First-principles data

With PBEsol, we obtain for SrAuAg (P-1) a theoretical Eg of 0.00 eV.
With HSE06, we obtain for Y4Ru3Pd (No. 123) a theoretical Eg of 0.00 eV.
With DD-RSH-CAM, we obtain for TiP2O6F2 (P-3m1) (+1.5% biaxial strain in the (0001) plane) a theoretical Eg of 6.52 eV.
Calculations on B3NP2 (No. 44) (+3.6% uniaxial strain along [001]) with evGW@r2SCAN yield a theoretical Eg of 1.81 eV.
With HSE06, we obtain for Ga4NP3 (No. 115) a theoretical Eg of 1.37 eV.
Calculations on La6AsP3Se2 (No. 5) with optB88-vdW yield a theoretical Eg of 0.00 eV.
With r2SCAN+D3(BJ), we obtain for KSr2O6I (No. 148) (+0.75% biaxial strain in the (11-20) plane) a theoretical Eg of 3.54 eV.
With PBE0@PBE, we obtain for CdZn2S3 (No. 156) (+0.8% biaxial strain in the (11-20) plane) a theoretical Eg of 3.22 eV.
With r2SCAN, we obtain for NbW2RuN4 (No. 156) a theoretical Eg of 0.00 eV.
With GW (G0W0 from HSE06), we obtain for GaBP2 (No. 115) (+1.6% uniaxial strain along [100]) a theoretical Eg of 1.56 eV.
With r2SCAN, we obtain for Zn4S3O (No. 215) a theoretical Eg of 1.54 eV.
With r2SCAN, we obtain for Be2Cd2STe3 (No. 25) (on the lattice of Be2Hg2STe3) a theoretical Eg of 1.53 eV.
Calculations on Sc3AlN4 (Pm-3m) (at 5 GPa) with PBEsol yield a theoretical Eg of 0.25 eV.
Calculations on TaF4 (Fmmm) with HSE06 yield a theoretical Eg of 0.00 eV.
Measurements on unstrained BN (zincblende, F-43m) find a band gap of 6.4 eV (300 K, indirect). Calculations on boron nitride (BN) (No. 216) (+1.5% shear strain between [110] and [001]) with mBJ yield a theoretical Eg of 5.76 eV.
With DD-r2SCANH, we obtain for Al2Si2O7 (No. 12) a theoretical Eg of 9.48 eV.
Calculations on Ca8N2P2TeSe (No. 38) with HSE06 yield a theoretical Eg of 1.62 eV.
With HSEsol, we obtain for Hf5BN4 (No. 87) (at 3 GPa) a theoretical Eg of 0.00 eV.
With DD-RSH-CAM, we obtain for Li6S2Se (No. 139) a theoretical Eg of 4.95 eV.
As measured, unstrained HfS3 (ZrSe3 type, P21/m) has an optical gap of 2.8 eV (optical absorption). With HSE06+D3(BJ), we obtain for HfS3 (P21/m) (-4.5% uniaxial strain along [010], other dimensions held) a theoretical Eg of 1.39 eV.
With DSH, we obtain for Cd5HgS6 (No. 1) a theoretical Eg of 1.85 eV.
When unstrained SrAl2O4 (P21) is measured, the optical gap is 6.5 eV (onset of fundamental absorption in VUV spectra). Calculations on strontium monoaluminate (SrAl2O4) (No. 5) (-1.5% biaxial strain in the (010) plane) with r2SCAN yield a theoretical Eg of 4.98 eV.
Calculations on Mg2IrPtCu4 (No. 139) with r2SCAN yield a theoretical Eg of 0.00 eV.
Calculations on MgCd3O4 (No. 139) with TASK yield a theoretical Eg of 1.19 eV.
With BEEF-vdW, we obtain for Cd5HgS4Se2 (No. 5) a theoretical Eg of 0.66 eV.
Calculations on ZnIn4Sb4S (No. 160) with HISS yield a theoretical Eg of 0.60 eV.
Calculations on In3GaAs2Sb2 (C2/m) with HSE06 yield a theoretical Eg of 0.00 eV.
With HSE06, we obtain for In3GaAlP5 (Cm) (at 4 GPa) a theoretical Eg of 2.08 eV.
Calculations on double perovskite strontium aluminum tantalate (No. 225) (+2.4% uniaxial strain along [001], other dimensions held) with ωB97X yield a theoretical Eg of 10.30 eV.
With HSE06, we obtain for TaAlAg4 (No. 216) a theoretical Eg of 0.00 eV.
Calculations on Cd2HgZnSe4 (No. 8) (+1.6% biaxial strain in the (001) plane) with B3PW91 yield a theoretical Eg of 1.29 eV.
With HSE06, we obtain for Ti2TaNbN4 (No. 156) a theoretical Eg of 0.00 eV.